Formula, Space group, Case, Functional, Theoretical band gap [eV], experiment
Ba2TiZrO6, #123, -, r2SCAN, 2.69, "Ba2TiZrO6 (alloy, Pm-3m): band gap 3.3 eV (diffuse reflectance)"
BAs, -, sheet, RPBE, 0.79, -
Sr2ZrTaO6, P4/mmm, on the lattice of Sr2ZrVO6, PBE, 0.00, -
Ba2FeVO6, #25, "ε_[100] = -1.6%, uniaxial", LDA, 0.00, -
B6N5As, #8, -, rev-vdW-DF2, 0.00, -
YVCoAg, #38, -, PBEsol, 0.00, -
WO3, Pm-3m, "+3% uniaxial strain along [111], other dimensions held", GW (G0W0 from PBE), 0.79, unstrained WO3 (P21/c): band gap 2.7 eV (indirect)
A15 Nb3Au, -, "ε_[110] = +4.5%, uniaxial", LDA, 0.00, "unstrained Nb3Au (A15, Pm-3n): band gap 0 eV (a metal, no gap)"